Simulation summary

PBEsol+D3 predicts that C18H12N2S2 (C2) has a hole effective mass m$_{h}$* harmonically averaged over directions of 2.560 m0.
PBEsol gives Ge4STe3 (R3m) (-0.5% biaxial strain in the (0001) plane) a mean atomic volume of 25 Å³ per atom.
MS-PBEl gives Br$_{4}$Cl$_{2}$IrK$_{2}$ (I4/mmm) a calculated bandgap energy of 0.0 eV.
r²SCAN+D3(BJ) predicts that SSe$_{6}$Sn$_{4}$Te (P3m1) has a ρ of 5.766 g cm⁻³, an average nearest-neighbor distance ⟨d$_{NN}$⟩ of 2.715 Å, a lattice constant a of 3.833 Å, a unit-cell edge length c of 25.08 Å and a Sn-site bond length averaged over the 6 nearest neighbours of 2.726 Å.
r2SCAN gives IrTi$_{5}$ (P4/mmm) a mean atomic volume of 16 Å³ per atom.
r2SCAN gives stannite-type CdCu$_{2}$GeTe$_{4}$ ((001) plane strained biaxially by -1.2%) a strain-induced change in total energy of 1.736 meV atom⁻¹ and a mean in-plane stress σ$_{∥}$ (positive = tensile) of -0.777 GPa.
HSE12s predicts that O$_{2}$Y (C2/m) has a strong optical absorption onset E$_{onset}$ at 10 μm⁻¹ of 6.729 eV, a reflectance (589 nm) of 9.201 %, an index of refraction at 589 nm of 1.871, an extinction coefficient at 589 nm of 0.000, an index of refraction at 193 nm of 2.254 and an extinction coefficient at 193 nm of 0.003.
PBEsol gives L10 FeNi a net spin moment of 1.6 μB/atom. In the lab, Fe0.5Ni0.5 (alloy, Fm-3m) shows a saturation moment per atom of 1.69 μB (experimental value quoted from Swartzendruber et al.).
PBEsol predicts that V2CoGa (Ama2) has a mean atomic volume of 12 Å³ per atom.
TM predicts that wurtz-stannite Cu$_{2}$FeS$_{4}$Si (up-up-down-down spin configuration) (remark: doubtful) has an energy relative to the FM-initialized state of -27.63 meV per Fe atom.
rVV10 predicts that C$_{10}$H$_{24}$P$_{2}$O$_{4}$ (C2/m) (remark: doubtful) has a hole effective mass m$_{h}$* harmonically averaged over directions of 3.177 m0.
PBEsol+DMFT predicts that CuMnRbTe$_{2}$ (I$\bar{4}$m2) (-2.4% uniaxial strain parallel to [001]) has a largest long-lived d-shell local moment in the paramagnetic state of 4.763 Bohr magnetons and a max. d-shell μ$_{inst}$ of 4.788 Bohr magnetons.